Computed values

* rhombohedral lithium ruthenium bromide (LiRuBr6) [R-3, No. 148]: DFT (PBEsol) (remark: not the ground state; doubtful) volume per atom 24 Å³ per atom
* δ1-MoN: HSE06 hybrid DFT volume per atom 10 Å³ per atom [experimental value: MoN (P63mc): volume 10.01 Å³/atom (diffraction)]
* TaAlIr3 [Cmcm]: DFT (PBEsol) volume per atom 15 Å³ per atom
* blue gold (In2Au): DFT (PBEsol) volume per atom 23 Å³ per atom [experimental value: volume 22.91 Å³/atom (diffraction)]
* cubic Mg-Zn-Al compound Mg6ZnAl [Pm-3, No. 200]: HSE06 hybrid DFT volume per atom 21 Å³ per atom
* orthorhombic AgCNS: DFT (PBEsol) volume per atom 20 Å³ per atom [experimental value: volume 20.16 Å³/atom (diffraction)]
* tetragonal Nb-W compound NbW4 [I4/mmm, No. 139]: DFT (PBEsol) volume per atom 16 Å³ per atom
* 2H-WS2, +1.5% isotropic strain within the (0001) plane: vdW-DF3-opt2 volume per atom 18 Å³ per atom [experimental value: unstrained WS2 (P63/mmc): volume 17.68 Å³/atom (diffraction)]